Crystal, Space group, System, Method, Remark, Result, measured
InGaSTe, P3m1, -, LDA, -, computed bandgap energy 0.0 eV, -
ErZrCo2, Fm-3m, "+3% biaxial strain in the (110) plane, other dimensions held", GGA-PBEsol, -, maximum atom-resolved spin moment 2.593 μB; ⟨σ_∥⟩ (tension positive) 7.133 GPa, -
CsRbIrCl4Br2, I-4m2, -, GGA-PBEsol, -, "near-Fermi-level density of states (DOS, window half-width ≈ 0.2 eV) 0.784 states/eV per atom; spin polarisation near the Fermi level -64.30 %; G_VRH 6.29 GPa; Hill-averaged Young's modulus 16.19 GPa; elastic modulus C11 22.98 GPa; elastic modulus C12 6.75 GPa", -
Co8TiMn3Ga4, Pm-3m, -, GGA-PBEsol, -, compression modulus 214 GPa, -
ZrTaReMoS8, Pmm2, -, r²SCAN+D3(BJ), -, average volume per atom 19 Å³ per atom, -
PbGe7, P-4m2, -, r²SCAN, -, "near-Fermi-level density of states (DOS, window half-width ≈ 0.2 eV) 0.043 states/eV per atom; G_VRH 40.58 GPa; Hill-averaged Young's modulus 99.72 GPa; elastic modulus C11 121.8 GPa; elastic modulus C12 23.24 GPa; elastic modulus C13 39.76 GPa", -
LiTbNiSn, F-43m, -, HSE06, -, maximum atom-resolved spin moment 5.957 μB, -
Mo2Pd2GeSi, Pmc21, -, PET-OMat-S (machine-learned potential), -, softest optical mode frequency at q = 0 (negative if unstable) 94.69 cm-1, -
Ti4FeRh, P4/mmm, "-1.5% uniaxial strain along [110], other dimensions held", r²SCAN, -, "near-Fermi-level density of states (DOS, window half-width ≈ 0.2 eV) 0.735 states/eV per atom; E_strain 3.489 meV/atom; axial stress under uniaxial loading (tensile positive) -4.133 GPa", -
Mn3AuN, P-4m2, -, vdW-DF-C09, -, magnetization M 0.0 Bohr magnetons per atom, -
Co2Sn3Pb, Pn-3m, -, r²SCAN, -, crystallographic density D_x 9.398 g/cm3; average distance from each atom to its closest neighbor 2.694 Å; length of lattice vector a 6.221 Å; ⟨d⟩ from the Co site to its 8 NNs 2.694 Å, -
ScAs (scandium arsenide), Pm-3m, constrained to the ScSb lattice, r²SCAN, -, computed bandgap energy 0.0 eV, "unstrained ScAs (Fm-3m): band gap = 0 eV (metallic, no gap)"
MnGaNO, Pca21, constrained to the ZnGaNO lattice, GGA-PBEsol, -, magnetization M 1.2 Bohr magnetons per atom, -
Fe3Co2Ni, P-3m1, -, GGA-PBEsol, -, E_f 0.0 eV/atom, -
A15 Nb3Ir, -, -, SOGGA, -, Voigt-Reuss-Hill Poisson ratio ν_VRH 0.300; longitudinal wave velocity of the polycrystalline aggregate 5.800 km s⁻¹; transverse wave speed c_T in a polycrystalline solid 3.101 km s⁻¹; Debye temperature from elastic wave velocities 404.9 K, Debye temperature = 377 K (A15)
LiSe, P63/mmc, -, MACE-MPA-0 (machine-learned potential), -, compression modulus 27 GPa, -
Ta3NbW2Cu2, Pmm2, -, MACE-MPA-0 (machine-learned potential), without LO-TO splitting, top zone-centre optical mode 187 cm-1, -
Pd2MnGa, Fm-3m, -, r²SCAN+SOC, -, "near-Fermi-level density of states (DOS, window half-width ≈ 0.2 eV) 0.426 states/eV per atom; maximum atom-resolved spin moment 4.064 μB; max. abs. orbital moment on a single atom 0.009 μB", -
CaAgTeBr, R-3m, -, PET-MAD-S 1.6+D3(BJ) (machine-learned potential), -, G_VRH 12.91 GPa; Hill-averaged Young's modulus 33.57 GPa; elastic modulus C11 57.07 GPa; elastic modulus C12 27.51 GPa; elastic modulus C13 19.28 GPa; elastic modulus C33 28.11 GPa, -
ScRhH6, R-3m, -, GGA-PBEsol, -, elastic modulus C33 150.1 GPa; elastic modulus C44 32.63 GPa; Voigt-Reuss-Hill Poisson ratio ν_VRH 0.298; longitudinal wave velocity of the polycrystalline aggregate 5.799 km s⁻¹; transverse wave speed c_T in a polycrystalline solid 3.108 km s⁻¹; Debye temperature from elastic wave velocities 539.3 K, -
TaNb2N3, R32, -, SCAN, -, average volume per atom 11 Å³ per atom, -
Zr2TiMo9, Immm, -, HSE06, -, average volume per atom 16 Å³ per atom, -
GaAlPAs, P3m1, biaxially strained by +1.5% in the (0001) plane, GGA-PBEsol, without LO-TO splitting, top zone-centre optical mode 404 cm-1, -
BaPdSe2O6, C2/c, -, HSE06, -, length of lattice vector a 8.466 Å; lattice constant b 5.223 Å; lattice parameter c 15.92 Å; crystallographic density D_x 4.699 g/cm3; average distance from each atom to its closest neighbor 1.832 Å; β (conventional cell) 92.37 deg, "a = 8.083, b = 5.221, c = 16.004 Å (single crystal, 293 K, single-crystal X-ray diffraction, on the paper's own axes)"